In experiments on Mn5Ge3 (P63/mcm), the ordered moment is 2.6 μB (hexagonal D8_8 Mn5Si3-type, for Mn, magnetometry) and the saturation magnetisation is 1.24 T. Mn5Ge3 in P63/mcm was studied in r2SCAN+rVV10, where its maximum local magnetic moment equals 3.42 μ_B, its net magnetization equals 1.60 T, its abs((N_↑ − N_↓)/(N_↑ + N_↓)) at EF equals 10 % and its energy of the lowest non-ferromagnetic order relative to the ferromagnetic state equals 18 meV per magnetic atom.
Within DFT-r2SCAN, GaCo₂Y₂ in No. 71 is found to have a maximum local magnetic moment of 1.53 μ_B, a net magnetization of 0.29 T, an abs((N_↑ − N_↓)/(N_↑ + N_↓)) at EF of 21 % and an energy of the lowest non-ferromagnetic order relative to the ferromagnetic state of 53 meV per magnetic atom.
Within DFT-r2SCAN, Sn₇Be₁₆CoGe₈As₃₂ in No. 81 is found to have a maximum local magnetic moment of 1.68 μ_B, a net magnetization of 0.00 T, an abs((N_↑ − N_↓)/(N_↑ + N_↓)) at EF of 0.00 % and an energy of the lowest non-ferromagnetic order relative to the ferromagnetic state of -12 meV per magnetic atom.
Ti₂FeZn₂AsP₆O₂₄ in No. 146 was studied in r2SCAN+U (remark: the magnetic order is undecided), where its maximum local magnetic moment equals 3.97 μ_B, its net magnetization equals 0.13 T and its energy of the lowest non-ferromagnetic order relative to the ferromagnetic state equals 0.0 meV per magnetic atom.
Within DFT-r2SCAN, RhSi₃₁B₁₆P₁₆ in No. 5 (remark: the magnetic order is undecided) is found to have a maximum local magnetic moment of 0.26 μ_B and a net magnetization of 0.01 T.
Within DFT-r2SCAN, Ru₁₆Ca₇SiO₄₈ in No. 8 is found to have a maximum local magnetic moment of 1.40 μ_B, a net magnetization of 0.00 T and an energy of the lowest non-ferromagnetic order relative to the ferromagnetic state of -131 meV per magnetic atom.
Within DFT-r2SCAN, FeCoP in Pnma is found to have a maximum local magnetic moment of 2.15 μ_B, a net magnetization of 0.78 T, an abs((N_↑ − N_↓)/(N_↑ + N_↓)) at EF of 42 % and an energy of the lowest non-ferromagnetic order relative to the ferromagnetic state of 33 meV per magnetic atom.
Within DFT-r2SCAN, W₂NbFeLi₄O₁₂ in No. 1 is found to have a maximum local magnetic moment of 3.81 μ_B, a net magnetization of 0.00 T and an energy of the lowest non-ferromagnetic order relative to the ferromagnetic state of -19 meV per magnetic atom.
Within DFT-HSE06, NbNi₈Pb₇I₈O₄₈ in No. 1 (remark: the magnetic order is undecided) is found to have a maximum local magnetic moment of 1.71 μ_B, a net magnetization of 0.06 T and an energy of the lowest non-ferromagnetic order relative to the ferromagnetic state of 0.0 meV per magnetic atom.
Mo₆YGd₃O₂₄ in No. 1 was studied in DFT-r2SCAN (remark: the magnetic order is undecided), where its maximum local magnetic moment equals 6.89 μ_B, its net magnetization equals 0.53 T and its energy of the lowest non-ferromagnetic order relative to the ferromagnetic state equals 0.0 meV per magnetic atom.
GaCr4Te8 in F-43m was studied in DFT-r2SCAN, where its maximum local magnetic moment equals 3.12 μ_B, its net magnetization equals 0.36 T, its abs((N_↑ − N_↓)/(N_↑ + N_↓)) at EF equals 65 % and its energy of the lowest non-ferromagnetic order relative to the ferromagnetic state equals 9 meV per magnetic atom.
MnNbCl6 in P-31c was studied in DFT-r2SCAN (remark: the magnetic order is undecided), where its maximum local magnetic moment equals 4.44 μ_B, its net magnetization equals 0.33 T and its energy of the lowest non-ferromagnetic order relative to the ferromagnetic state equals 0.0 meV per magnetic atom.
Within DFT-r2SCAN, CrAu5 in Cmmm is found to have a maximum local magnetic moment of 3.83 μ_B, a net magnetization of 0.00 T, an abs((N_↑ − N_↓)/(N_↑ + N_↓)) at EF of 0.00 % and an energy of the lowest non-ferromagnetic order relative to the ferromagnetic state of -31 meV per magnetic atom.
Within DFT-r2SCAN, Ti4GeSb2 in I4/mcm (remark: the magnetic order is undecided) is found to have a maximum local magnetic moment of 0.40 μ_B, a net magnetization of 0.00 T, an abs((N_↑ − N_↓)/(N_↑ + N_↓)) at EF of 0.00 % and an energy of the lowest non-ferromagnetic order relative to the ferromagnetic state of -4 meV per magnetic atom.
Cu2CoSiO5 in C2/m was studied in r2SCAN+U, where its maximum local magnetic moment equals 2.60 μ_B, its net magnetization equals 0.00 T and its energy of the lowest non-ferromagnetic order relative to the ferromagnetic state equals -10 meV per magnetic atom.
MnTmGe in No. 62 was studied in DFT-r2SCAN (remark: 4f moments left out), where its maximum local magnetic moment equals 3.81 μ_B, its net magnetization equals 0.00 T, its abs((N_↑ − N_↓)/(N_↑ + N_↓)) at EF equals 0.00 % and its energy of the lowest non-ferromagnetic order relative to the ferromagnetic state equals -75 meV per magnetic atom.